## uzonite (tetraarsenic pentasulfide)
r2SCAN+rVV10 results
magnetic moment per atom: 0.00 μB/atom

## Ag2GeTe2S (Cmc21), (100) surface
HSE06, as a correction to r2SCAN+rVV10 results
HSE06 depth of the valence band maximum below the vacuum level: 5.14 eV
E_vac − E_CBM (HSE06, most stable face): 4.30 eV

## ScCoNi (#74)
r²SCAN results
ρ_calc: 6.66 g/cm3
atomization energy per atom: 4.82 eV atom⁻¹
DOS(EF): 0.724 per eV per atom

## ScCrO₄Cl (#2)
r²SCAN results
ρ_calc: 3.26 g/cm3
atomization energy per atom: 5.27 eV atom⁻¹

## Cs3InSb2 (Ibam)
r2SCAN+rVV10 results
magnetic moment per atom: 0.00 μB/atom

## Fe₂₄TeS₄₇ (#6)
r²SCAN results
magnetic moment per atom: 0.00 μB/atom

## SnSiS4 (I-4)
r²SCAN results
mean atomic volume: 25.5 Å³/atom

## yttrium orthovanadate (YVO₄) (#141)
r2SCAN+U results
shear elastic modulus: 53 GPa
elastic modulus: 141 GPa
observed: Young's modulus = 133 GPa

## PbMgAl₂Mo₃O₁₁ (#186), (112̄0) face
r²SCAN results
surface formation energy: 1.59 J/m^2

## YNi4In (F-43m)
r²SCAN results
ρ_calc: 8.53 g/cm3
signed distance to the hull of all other phases (positive above): -19 meV/atom
atomization energy per atom: 4.55 eV atom⁻¹
DOS(EF): 0.68 per eV per atom

## La2RhTaO7 (Imma)
r²SCAN results
mean atomic volume: 13.4 Å³/atom

## BeSi₄O₉ (#39)
r²SCAN results
shear elastic modulus: 45 GPa
elastic modulus: 107 GPa

## Hf₃Ta₂Si₃N (#193)
r²SCAN results
magnetic moment per atom: 0.00 μB/atom

## CrVO4-type indium vanadate
r²SCAN results
bulk modulus K: 87 GPa
observed: bulk modulus = 69 GPa (powder, synchrotron X-ray diffraction in a diamond-anvil cell)

## CsTi₉N₁₂ (#12)
r2SCAN+rVV10 results
heat of formation: -1.66 eV atom⁻¹

## SbO₂F (#15)
r2SCAN+rVV10 results
shear elastic modulus: 73 GPa
elastic modulus: 166 GPa

## Y₈(CN₂)₃N₆ (#11)
HSE results
heat of formation: -1.30 eV atom⁻¹

## LiMgTaO₄ (#91)
r²SCAN results
heat of formation: -2.94 eV atom⁻¹

## CdBeS₂ (#33)
HSE results
theoretical lowest direct bandgap: 3.64 eV
bandgap calculated with spin–orbit coupling (SOC): 3.62 eV

## sodium hydroxide (NaOH) (#14)
r2SCAN+rVV10 results
magnetic moment per atom: 0.00 μB/atom

## Zr₃₅Te (#187)
r²SCAN results
bulk modulus K: 95 GPa

## KSc4B6O2 (P-3m1)
r²SCAN results
heat of formation: -1.49 eV atom⁻¹

## GaTaW₈Se₃S₁₅ (#164)
r2SCAN+rVV10 results
shear elastic modulus: 30 GPa
elastic modulus: 73 GPa

## Cr₁₂FeSi₂₆ (#87)
r²SCAN results
remark: the magnetic order is undecided
magnetic moment per atom: 0.04 μB/atom

## L21 LaCu₂In
GGA-PBEsol results
magnetic moment per atom: 0.00 μB/atom

## PdOsSbTe3 (P21)
r²SCAN results
magnetic moment per atom: 0.00 μB/atom

## Ag₂HgSiTe₂Se₂ (#5)
a search for surface states (r2SCAN+rVV10) results
remark: may differ on a face or cut of like energy; a narrow gap among heavy atoms, without spin-orbit coupling
theoretical intrusion of empty surface bands into the bulk gap: 0.00 eV
theoretical extent of occupied surface states into the band gap: 0.00 eV
theoretical combined extension of occupied and unoccupied surface states into the gap: 0.00 eV

## NaNi₃₀Zn₂₀InGe₄ (#12)
r²SCAN results
mean atomic volume: 11.8 Å³/atom

## Ti₂Pt₂N (#164), (0001) face
r²SCAN results
surface formation energy: 1.11 J/m^2

## Sr4Ti4CN7 (P-42m)
r²SCAN results
bulk modulus K: 127 GPa

## Fe2O3 (Ia-3)
HSE results
maximum local moment m_max: 4.01 μB
net magnetization: 0.00 T
observed: ordered moment = 4.02 μB (for Fe, 10 K, neutron powder diffraction); Fe2O3 (maghemite (gamma)): saturation magnetisation = 0.478 T

## Al2BiSb (I-42d)
r2SCAN+rVV10 results
ρ_calc: 5.24 g/cm3
signed distance to the hull of all other phases (positive above): 14 meV/atom
atomization energy per atom: 3.31 eV atom⁻¹